Calculated properties

Calculations on Hg3In [Pmmn] with DFT (PBE) (remark: doubtful) yield a density of states within about 0.2 eV of the Fermi energy of 0.371 states/eV per atom.
Calculations on hexagonal Si3Ti5 with DFT (PBEsol) yield an a of 7.406 Å and a cell parameter along the c axis of 5.073 Å. When it is measured, a = 7.456, c = 5.149 Å (polycrystal, 295 K, X-ray diffraction).